First-principles data

Task: estimate the GGA-PBEsol result for ScAgCuIn (space group F-43m) (+1% equibiaxial strain in (001)) (remark: without LO-TO splitting).
Answer: highest phonon wavenumber at q = 0 (without LO–TO splitting) 217 cm^-1

Q: What does GGA-PBEsol give for Ti2VAu (space group Ama2) (remark: without LO-TO splitting)?
A: The highest phonon wavenumber at q = 0 (without LO–TO splitting) is 346 cm^-1.

Q: What does HISS give for B3AlN3As (space group Cm)?
A: The Debye characteristic temperature from elastic data is 1091 K.

Q: What does PET-OMat-S (machine-learned potential) give for ordered Sc2Al0.5Ga0.5N (space group P-6m2)?
A: The average volume per atom is 16 Å^3/atom.

Q: What does LDA give for MoCuNi2 (space group I-4m2)?
A: The calculated energy band gap is 0.0 eV.

Q: What does r²SCAN give for RbKPtH2 (space group R3m)?
A: The static εr is 6.

Q: What does r²SCAN give for Mg3AlGaO6 (space group R3m)?
A: The lowest ω_opt(Γ) (< 0 if imaginary) is 80.91 cm^-1, the mean clamped-ion dielectric constant is 3.106, the mean long-wavelength refractive index is 1.762 and the ne − no is -0.009.

Task: estimate the r²SCAN result for C40 vanadium disilicide (space group P6_422).
Answer: formation energy per atom -0.5 eV atom⁻¹
Experiment gives it a formation enthalpy of -0.434 eV/atom (298 K).

Q: What does GW (G₀W₀@r²SCAN) give for TlAlPAs (space group Cm) (with the lattice vectors of InAlPAs)?
A: The calculated minimum direct energy gap is 1.064 eV.

Task: estimate the MACE-MPA-0 (machine-learned potential) result for K3InP2 (space group Ibam).
Answer: formation energy per atom -0.4 eV atom⁻¹

Task: estimate the r²SCAN result for Cd2Zn3Al (space group R-3m).
Answer: ρ0λ along c 7.068 10⁻¹⁶ Ω m²

Q: What does SevenNet-l3i5+D3(BJ) (machine-learned potential) give for CaPtAs2O8 (space group C2/m)?
A: The compression modulus is 68 GPa.

Task: estimate the GGA-PBEsol result for Ruddlesden-Popper distrontium titanate (shear strain of +2.4% between the [110] and [001] directions).
Answer: calculated energy band gap 2.0 eV
Measurements on unstrained Sr2TiO4 (I4/mmm) find a band gap of 3.25 eV (powder, photoelectrochemical photocurrent spectrum).

Task: estimate the r²SCAN+rVV10 result for Ga2AlB2N5 (space group Imm2) (at p = 6 GPa).
Answer: lowest ω_opt(Γ) (< 0 if imaginary) 156.8 cm^-1

Q: What does HSE give for LaTlSe2 (space group R-3m) (with the lattice vectors of SmTlSe2)?
A: The calculated minimum direct energy gap is 2.574 eV.

Q: What does r²SCAN give for chalcostibite copper antimony disulphide (remark: without LO-TO splitting)?
A: The highest phonon wavenumber at q = 0 (without LO–TO splitting) is 340 cm^-1.
As measured, CuSbS2 (chalcostibite, Pnma) has a highest zone-centre phonon of 335 cm⁻¹ (film, Raman).

Q: What does MACE-MPA-0 (machine-learned potential) give for CaFe2HfO6 (space group R3) (remark: not the ground state)?
A: The elastic modulus C44 is 54.58 GPa, the maximum zone-centre phonon frequency ω_max of the modelled cell is 595.3 cm^-1, the νH is 0.314, the longitudinal wave velocity of the polycrystalline aggregate is 6.042 km/s, the polycrystalline shear wave velocity is 3.147 km/s and the Debye characteristic temperature from elastic data is 458.8 K.

Q: What does PET-OMat-S (machine-learned potential) give for Cu2CrAlO4 (space group C2/m)?
A: The GH is 64.03 GPa, the polycrystalline Young's modulus (Hill) is 169.6 GPa, the maximum zone-centre phonon frequency ω_max of the modelled cell is 746.5 cm^-1, the νH is 0.325, the longitudinal wave velocity of the polycrystalline aggregate is 6.903 km/s and the polycrystalline shear wave velocity is 3.517 km/s.

Q: What does MS2 give for TaCu3 (space group P-6m2)?
A: The average DOS within approximately ±0.2 eV of the Fermi level is 0.505 states/eV per atom and the mean carrier speed at the Fermi energy is 5.557 10⁵ m/s.

Task: estimate the HSE12s result for Cu2NiAl3 (space group P4/mmm).
Answer: compression modulus 134 GPa

Task: estimate the GGA-PBEsol result for barium aluminum tantalate (Ba2AlTaO6) (space group Fm-3m).
Answer: compression modulus 176 GPa

Task: estimate the GAM result for Sr2PtCuP2 (space group Amm2) (remark: doubtful).
Answer: average DOS within approximately ±0.4 eV of the Fermi level 0.263 states/eV per atom

Q: What does r²SCAN0+SOC give for Cd2HgSnS4 (space group Pmm2)?
A: The calculated energy band gap is 2.3 eV.

Q: What does rVV10 give for VNO2F6 (space group Cmmm) (remark: without LO-TO splitting)?
A: The highest phonon wavenumber at q = 0 (without LO–TO splitting) is 2319 cm^-1.

Task: estimate the r²SCAN result for YAu2Si2 (space group I4/mmm).
Answer: average volume per atom 18 Å^3/atom

Q: What does r²SCAN give for ordered Mg0.25Zn0.75S0.5Te0.5 (space group R3m)?
A: The average volume per atom is 25 Å^3/atom.

Q: What does HSE give for Ca4Ag3AuP4 (space group Imm2)?
A: The calculated energy band gap is 0.4 eV.

Q: What does PET-OMAD-S (machine-learned potential) give for chalcopyrite MgSnAs2?
A: The GH is 20.44 GPa, the polycrystalline Young's modulus (Hill) is 53.81 GPa, the elastic modulus C11 is 65.92 GPa, the elastic modulus C12 is 40.11 GPa, the elastic modulus C13 is 40.43 GPa and the elastic modulus C33 is 65.83 GPa.

Q: What does HISS give for SrPdMnSi2 (space group F222)?
A: The average DOS within approximately ±0.4 eV of the Fermi level is 0.310 states/eV per atom, the electron spin polarization in an energy window around EF is 12.57 % and the maximum local spin moment is 4.362 μ_B.

Q: What does Stillinger-Weber (force field) give for CdZn3S4 (space group Amm2) (+0.8% biaxial strain in the (001) plane)?
A: The average volume per atom is 21 Å^3/atom.

Task: estimate the PET-MAD-S 1.6 (machine-learned potential) result for Sn2Si (space group C2/m).
Answer: maximum zone-centre phonon frequency ω_max of the modelled cell 394.8 cm^-1

Task: estimate the PET-OMat-S (machine-learned potential) result for NbTaB2 (space group Pmc21).
Answer: compression modulus 271 GPa